Calculated properties

Q: What does DFT-PBE give for Ge3Sc2Se3Te3 [C2/m] (at 0.5 GPa)?
A: The distance from tellurium to the furthest atom in its first coordination sphere is 3.025 Å and the ΔV/V0 is -1.017 %.

Q: What does DFT-PBE give for Cd4S2SeTe [P3m1] (ordered, space group P3m1, 40% unlike pairs)?
A: The calculated band gap is 0.00 eV.

Q: What does PET-OMat-S (machine-learned potential) give for B1 lanthanum antimonide (+1% (001) biaxial strain)?
A: The frequency of the lowest Γ-point optical mode (negative values denote imaginary frequencies) is 98.97 cm-1.

Task: estimate the DFT-PBE result for the Fe-Co-Pt compound Fe6CoPt [P4/mmm].
Answer: electronic DOS in a window of about ±0.2 eV centered on the Fermi energy 0.626 states/eV per atom, spin polarization near the Fermi level -35.35 % and largest on-site spin moment 2.714 μB

Task: estimate the WC result for lithium iron nickel oxide (Li4Fe3NiO8) [R-3m].
Answer: largest on-site spin moment 1.277 μB

Task: estimate the HSEsol result for cuprite (copper(I) oxide) (under uniaxial strain of +3% in the [111] direction).
Answer: calculated band gap 1.98 eV
Experiment gives unstrained Cu2O (Pn-3m) a band gap of 2.0 eV (0 K).

Task: estimate the DFT (LDA) result for the Mg-Al compound MgAl7 [R-3m].
Answer: V/N 16.4 A^3/atom

Task: estimate the CHGNet 0.3.0 (machine-learned potential) result for the Ru-Pt-Pd-Ni compound Ru3PtPdNi [Pmm2] (+2% (001) biaxial strain).
Answer: V/N 14.3 A^3/atom

Task: estimate the HSEsol result for BiCuSeCl2 [Cmcm].
Answer: calculated minimum direct energy gap 1.646 eV
In experiments on BiCuSeCl2 (Pnma), the band gap is 1.33 eV (powder, 300 K, diffuse reflectance).

Task: estimate the SevenNet-0 (machine-learned potential) result for SnSiO4 [Cmmm].
Answer: V/N 10.2 A^3/atom

Q: What does DFT-PBE give for potassium titanium tungsten oxide (K2TiWO6) [P4/mmm]?
A: The electronic DOS in a window of about ±0.2 eV centered on the Fermi energy is 0.084 states/eV per atom.

Task: estimate the DFT (LDA) result for TiWO5 [Amm2] (-0.8% uniaxial strain along [010]).
Answer: V/N 12.6 A^3/atom

Q: What does PET-OMat-S+D3(BJ) (machine-learned potential) give for barium zirconium lead oxide (Ba2ZrPbO6) [P4/mmm] (under uniaxial strain of +1% in the [110] direction)?
A: The V/N is 15.6 A^3/atom.

Task: estimate the DFT-r2SCAN result for lead hafnium tin oxide (Pb2HfSnO6) [Pmm2].
Answer: V/N 14.0 A^3/atom

Q: What does PBE+U give for strontium manganese platinum oxide (SrMn3Pt4O12) [Im-3]?
A: The largest on-site spin moment is 4.410 μB.

Q: What does PET-MAD-S 1.6 (machine-learned potential) give for trigonal Te [P3121] (+1% biaxial strain in the (0001) plane)?
A: The energy difference ΔE with respect to the unstrained lattice is 0.361 meV per atom and the average of the two in-plane principal stresses (tension taken as positive) is 0.152 GPa.

Q: What does SevenNet-0 (machine-learned potential) give for AuSbTe2 [P3m1]?
A: The Hill shear modulus is 1.93 GPa, the Young's modulus E in the Hill approximation is 5.70 GPa, the elastic stiffness coefficient c11 is 44.14 GPa, the elastic stiffness coefficient c12 is 37.62 GPa, the elastic stiffness coefficient c13 is 30.72 GPa and the elastic stiffness coefficient c33 is 42.28 GPa.

Task: estimate the PET-OMAD-S (machine-learned potential) result for SnSi4CGe4 [R3m].
Answer: V/N 20.1 A^3/atom

Task: estimate the PET-OMat-S (machine-learned potential) result for the W-Ni compound WNi [R-3m].
Answer: formation enthalpy 0.25 eV/atom

Task: estimate the DFT-r2SCAN result for barium zirconium telluride (BaZrTe3) [Pnma].
Answer: crystal density 5.912 g/cm³, avg. NN distance rNN 3.015 Å, lattice constant a 9.827 Å, b lattice parameter 4.332 Å, lattice parameter c 16.14 Å and first-shell ⟨d⟩ at the Te site 2.931 Å

Task: estimate the DFT-PBEsol result for the Ni-Cu-Al compound Ni3Cu3Al2 [P-4m2].
Answer: V/N 11.4 A^3/atom

Task: estimate the SevenNet-l3i5 (machine-learned potential) result for Ag2Sb8O21 [C2/m].
Answer: V/N 12.0 A^3/atom

Q: What does PBE+D3(BJ) give for GeSn5N8 [Pm] (remark: without LO-TO splitting)?
A: The maximum zone-center phonon frequency (no LO-TO splitting) is 776 cm-1.

Q: What does DFT-PBEsol give for SiGe [P3m1] (+1% (0001) biaxial strain)?
A: The V/N is 21.8 A^3/atom.